DFT results

PaSO [F-43m, no. 216], As atom occupying a S lattice site, 1 in 8 by DFT (PBEsol) → substitution energy 2.19 eV
ordered W<sub>0.5</sub>Mo<sub>0.5</sub> [Cmme, no. 67], (110) facet, 5.1 Å film by PBE+rVV10L → DOS near E<sub>F</sub> (about ±0.2 eV) 1.030 states/eV per atom
PdNi3GeSi [P21/m], (010) surface, 3.8 Å film by DFT (PBE) → surface energy per unit area 1.60 J m⁻²
AgCrSeTe [R3m, no. 160], (11-20) facet, 5.6 Å film by DFT (PBEsol) → workfunction 4.84 eV
ilmenite-type LiNbO3 [R-3], (0001) surface, 14.2 Å film by DFT (PBEsol) → computed energy band gap 3.98 eV; vs expt.: bulk LiNbO3 (R3c): band gap 3.97 eV (optical absorption edge)
tetragonal spinel manganese(II,III) oxide by r2SCAN meta-GGA (remark: not the ground state) → a 5.799 Å, length of lattice vector c 9.420 Å; vs expt.: a = 5.762, c = 9.47 Å (hausmannite)
cubic indium nitride, (110) facet, 3.5 Å film by DFT (PBEsol) → electron affinity 4.34 eV; vs expt.: InN (P63mc): electron affinity 5.8 eV (approximate)
NbW<sub>2</sub>Si<sub>6</sub> [Fmmm, no. 69] by PET-OMAD-S (machine-learned potential) → formation enthalpy -0.49 eV/atom